Calculated properties

We ran DFT (r2SCAN) on Ru<sub>4</sub>Ni<sub>5</sub> (I4/m) and found that its net spin moment is 0.5 μ_B/atom.

When NbAg<sub>2</sub> (Immm) is calculated with revTPSS, the theoretical band gap is 0.0 eV.

We ran hybrid DFT (HSE06) on Pt<sub>2</sub>Pd<sub>3</sub> (I4/mmm) and found that its lowest q = 0 optical phonon frequency ν<sub>opt</sub> (minus sign if imaginary) is 66.38 cm⁻¹.

We ran PET-OMat-S (machine-learned potential) on Zn<sub>4</sub>Sn<sub>2</sub>Te<sub>3</sub>Se<sub>3</sub> (C2/m) and found that its G<sub>Hill</sub> is 13.96 GPa, its VRH Young's modulus is 36.39 GPa, its Poisson's ratio (Hill) is 0.303, its longitudinal wave speed c<sub>L</sub> in a polycrystal is 2.978 km/s, its transverse sound velocity v<sub>t</sub> of the polycrystalline aggregate is 1.583 km/s and its θ<sub>D</sub> from elastic constants is 173.9 K.

We ran TPSS on PbAg2GeO4 (I222) (remark: doubtful: it includes the strain energy of another functional's geometry) and found that its enthalpy of formation is -0.9 eV per atom.

When PdAlSn (R3m) is calculated with DFT (r2SCAN), the mass per unit volume is 7.515 g/cm³, the average nearest-neighbor distance is 2.645 Å, the a is 3.182 Å, the unit-cell edge length c is 19.06 Å and the mean distance d<sub>avg</sub> of the 3 nearest atoms from the Al site is 2.534 Å.

When CaOF (C2/m) (ε<sub>biax</sub> = +1.2% in the (001) plane) is calculated with hybrid DFT (HSE06), the a is 6.507 Å, the b lattice parameter is 3.973 Å, the unit-cell edge length c is 6.261 Å, the mass per unit volume is 3.112 g/cm³, the average nearest-neighbor distance is 2.061 Å and the shortest Ca nearest-neighbour distance is 2.353 Å.

We ran DFT (LDA) on Rb<sub>2</sub>LaBiSe<sub>4</sub> (P2/m) (under an applied pressure of 1 GPa) and found that its theoretical band gap is 1.7 eV.

We ran r2SCAN+rVV10 on Fe<sub>2</sub>Sb<sub>3</sub> (R-3c) (+1.5% biaxial strain parallel to (0001), zero out-of-plane strain) and found that its net spin moment is 0.9 μ_B/atom.

When Ti<sub>2</sub>Sn (P6<sub>3</sub>/mmc) (ε<sub>biax</sub> = -1.2% in the (10-10) plane) is calculated with hybrid DFT (HSE06), the volume per atom is 18 Å³ per atom. When unstrained Ti2Sn (P63/mmc) is measured, the volume is 17.81 Å³/atom (diffraction).

When FeB<sub>2</sub> (P6/mmm) is calculated with vdW-DF2, the density of electronic states g(E) within roughly 0.4 eV on either side of the Fermi level is 0.651 states/eV per atom, the electron spin polarization in an energy window around E<sub>F</sub> is -42.36 % and the maximum site-projected spin moment is 0.620 μ_B.

When Au<sub>3</sub>Pd (I4/mmm) (lattice fixed to that of Au<sub>3</sub>Cu) is calculated with hybrid DFT (HSE06), the second-order elastic constant C<sub>33</sub> is 214.0 GPa, the second-order elastic constant C<sub>44</sub> is 54.71 GPa, the Poisson's ratio (Hill) is 0.405, the longitudinal wave speed c<sub>L</sub> in a polycrystal is 3.625 km/s, the transverse sound velocity v<sub>t</sub> of the polycrystalline aggregate is 1.447 km/s and the θ<sub>D</sub> from elastic constants is 192.4 K.

When SrCdW<sub>2</sub>O<sub>8</sub> (I-4) is calculated with hybrid DFT (HSE06), the mass per unit volume is 6.995 g/cm³, the average nearest-neighbor distance is 1.906 Å, the a is 5.347 Å, the unit-cell edge length c is 11.55 Å and the mean distance d<sub>avg</sub> of the 8 nearest atoms from the Cd site is 2.488 Å.

When Ga<sub>7</sub>Sb<sub>3</sub>As<sub>4</sub> (R3m) is calculated with hybrid DFT (HSE06), the theoretical smallest direct gap is 0.158 eV.

When V2Cr2Al5 (Immm) (+2% biaxial strain in the (001) plane) is calculated with optPBE-vdW, the net spin moment is 0.2 μ_B/atom.

We ran DFT (PBEsol) on Sr<sub>3</sub>Rh<sub>7</sub>Cu<sub>2</sub> (R-3m) (under an applied pressure of 2.5 GPa) and found that its density of electronic states g(E) within roughly 0.4 eV on either side of the Fermi level is 1.156 states/eV per atom.